{"formula": "AlSe", "sg": "No. 12", "case": "isolated sheet, 4 layers", "xc": "r2SCAN+D3(BJ)", "electron affinity [eV]": 3.47}
{"formula": "MgSi2", "sg": "No. 166", "case": "neutral magnesium self-interstitial (Mg(i)), 48-atom cell", "xc": "PBEsol", "largest shift of a host atom [Å]": 0.507}
{"formula": "Ge3Si3N8", "sg": "R3", "case": "Ga substituting for Ge, 1 in 6", "xc": "r²SCAN", "lattice constant a [Å]": 9.387, "lattice constant c [Å]": 5.761, "mean distance from the doped site to its 4 nearest neighbours [Å]": 1.894, "change in volume per atom [%]": 0.854}
{"formula": "orthorhombic PtSi", "sg": "Pnma", "case": "As substituting for Si, 1 in 16", "xc": "r²SCAN", "lattice constant a [Å]": 5.652, "lattice constant b [Å]": 3.622, "lattice constant c [Å]": 5.959, "mean distance from the doped site to its 8 nearest neighbours [Å]": 2.695, "change in volume per atom [%]": 1.137}
{"formula": "TaNb3C4", "sg": "Pm-3m", "case": "neutral Nb vacancy, 32-atom cell", "xc": "PBE", "remark": "doubtful: the k-mesh, or the interpolation on it, may be too coarse", "density of states within about 0.4 eV of the Fermi level [states/eV per atom]": 0.334}
{"formula": "MgZnO2", "sg": "P3m1", "case": "neutral Zn vacancy, 36-atom cell, from the pure elements", "xc": "PET-OMat-S+D3(BJ) (machine-learned potential)", "defect formation energy [eV]": 5.82}
{"formula": "Ti2InC", "sg": "No. 194", "case": "neutral carbon monovacancy (V(C)), 32-atom cell", "xc": "PBE", "density of states within about 0.4 eV of the Fermi level [states/eV per atom]": 0.495}
{"formula": "beta-InSe", "case": "isolated sheet, 1 layer", "experimental value": "InSe (layered, R3m): electron affinity = 4.45 eV (few layers)", "xc": "PBE+D3(BJ)", "electron affinity [eV]": 4.33}
{"formula": "(1 1 0)-oriented TaCo2Al surface", "sg": "No. 123", "case": "5.9 Å film", "xc": "r²SCAN", "density of states within about 0.2 eV of the Fermi level [states/eV per atom]": 0.747}
{"formula": "trigonal Te", "sg": "P3221", "case": "(10-11) surface, 5.3 Å film", "xc": "PBE", "remark": "doubtful: it includes the strain energy of another functional's geometry", "surface energy [J/m²]": 0.26}
{"formula": "KNiS2", "sg": "No. 15", "xc": "r²SCAN", "computed band gap [eV]": 0.00}
{"formula": "(1 0 0)-oriented ε-Ag3Sn surface", "sg": "No. 59", "case": "9.6 Å film", "xc": "r²SCAN", "remark": "doubtful", "work function [eV]": 4.49}
{"formula": "PtNi2CuAl6", "sg": "P3m1", "case": "(11-20) surface, 4.1 Å film", "xc": "r²SCAN", "mean distance to the nearest neighbour [Å]": 2.441, "distance between the film's outermost nuclei [Å]": 2.204, "shortest distance between two atoms [Å]": 2.379}
{"formula": "Mg6SnAs", "sg": "Amm2", "xc": "vdW-DF-cx", "density of states within about 0.4 eV of the Fermi level [states/eV per atom]": 0.363}
{"formula": "Si2CGe", "sg": "No. 160", "case": "neutral germanium monovacancy (V(Ge)) (site 2 of 2), 32-atom cell", "xc": "r²SCAN", "mean outward shift of the defect site's first shell of neighbours [Å]": -0.486, "largest shift of a host atom [Å]": 0.576}
{"formula": "In", "case": "(001)-oriented film, about 7 Å thick, with Al for the outermost In", "xc": "PBE", "remark": "doubtful", "density of states within about 0.2 eV of the Fermi level [states/eV per atom]": 0.684}
{"formula": "Pb4Hf3ZrO12", "sg": "No. 107", "xc": "PBEsol", "density [g/cm³]": 9.694, "mean distance to the nearest neighbour [Å]": 2.130, "lattice constant a [Å]": 8.206, "lattice constant c [Å]": 8.382, "mean distance from Hf to its 6 nearest neighbours [Å]": 2.074, "mean distance from Zr to its 6 nearest neighbours [Å]": 2.090}
{"formula": "(1 0 0)-oriented Ga2AlAs3 surface", "sg": "No. 44", "case": "4.0 Å film", "xc": "r²SCAN", "ionization potential [eV]": 5.63}
{"formula": "HfZrS4", "sg": "No. 12", "case": "isolated sheet, 1 layer", "xc": "optB88-vdW", "cleavage energy [J/m²]": 0.45}
{"formula": "BN", "sg": "No. 187", "case": "isolated sheet, 2 layers", "xc": "LDA", "cleavage energy [J/m²]": 0.16}
{"formula": "BeZnO2", "sg": "No. 31", "case": "under -2% of biaxial strain in the (001) plane (on the ordered crystal's own axes)", "xc": "PBE", "computed widest gap near the Fermi level [eV]": 2.299, "computed gap between filled and empty levels [eV]": 2.299}
{"formula": "2H-WTe2", "sg": "P63/mmc", "case": "sheet, 4 layers", "xc": "rVV10", "ionization potential [eV]": 4.76}
{"formula": "TaNb2MoAl12", "sg": "No. 47", "xc": "revTPSS", "density of states within about 0.4 eV of the Fermi level [states/eV per atom]": 0.257}
{"formula": "SnReS3Se", "sg": "No. 156", "case": "tantalum at the tin position (Ta(Sn)), 1 in 4", "xc": "MACE-MPA-0 (machine-learned potential)", "remark": "doubtful: it includes the strain energy of another functional's geometry", "substitution energy [eV]": -2.60}